Calculated properties

Q: What does r2SCAN meta-GGA give for monoclinic Ti₁₆GeSi₃₁ (space group C2)?
A: The volume is 14.0 Å³/atom.

Experimentally, BaLa2ZnO5 (I4/mcm) has a volume of 15.38 Å³/atom (diffraction).
Task: estimate the r2SCAN+rVV10 result for tetragonal BaLa₂ZnO₅ (barium lanthanum zinc oxide) (space group I4/mcm).
Answer: volume 15.2 Å³/atom

Task: estimate the revTPSS result for tetragonal Sr-Cu-Al compound Sr₂CuAl₇ (space group P4̄m2).
Answer: volume 20.9 Å³/atom

Task: estimate the r2SCAN meta-GGA result for orthorhombic Ta-Nb-V compound TaNbV (space group Fmm2).
Answer: volume 16.8 Å³/atom